{"formula": "orthorhombic vanadium(V) oxide", "sg": "#59", "xc": "PET-OMAD-S+D3(BJ) (machine-learned potential)", "remark": "doubtful: it relaxed to a cell whose proportions differ from the given one's by over 8%", "V/N [Å^3/atom]": 12.1, "observed": "volume = 12.80 Å³/atom (292 K, diffraction)"}